At the revPBE level, BiAgK₂I₆ [Fm3̄m, no. 225] (remark: doubtful: it includes the strain energy of another functional's geometry) shows a formation energy of -0.91 eV per atom. At the DFT (PBEsol) level, NbTa₅N₆ [Cm, no. 8] (+3% uniaxial strain along [100]) shows an energy relative to the unstrained cell of 13.57 meV/atom and a uniaxial stress, positive in tension of 12.72 GPa. At the LDA+U level, SnWO5 [I4mm] shows an electron effective mass of 1.27 electron masses. According to DFT-LDA, NbTiCGe [R3m, no. 160] has a density of states within about 0.2 eV of the Fermi level of 0.568 states/eV per atom and a mean Fermi velocity of 4.311 10⁵ m/s. According to HSE06@PBE, ZrHfCaSrO₆ [F4̄3m, no. 216] (at 3 GPa) has a calculated band gap of 5.42 eV. According to r2SCAN meta-GGA, SrHfO3 [P4/mbm] (+1.5% uniaxial strain along [110]) has a calculated smallest direct gap of 4.467 eV. Experiment gives SrHfO3 (Pnma) a band gap of 6.1 eV (film, spectroscopic ellipsometry). At the PBE+U level, CrTi₈Ag₂O₁₉ [C2/m, no. 12] shows a formation energy of -3.01 eV per atom. According to rev-vdW-DF2, SbBN₂ [P3̄m1, no. 164] (remark: without LO-TO splitting) has a highest zone-center phonon of 734 cm⁻¹.